## GeCu2O4 in C2/c
PBEsol+SOC results
largest on-site spin moment: 0.545 μB
largest single-atom μ_orb (magnitude): 0.033 μB
observed: GeCu2O4 (I41/amd): ordered moment = 0.89 μB (for Cu, 2 K, neutron powder diffraction)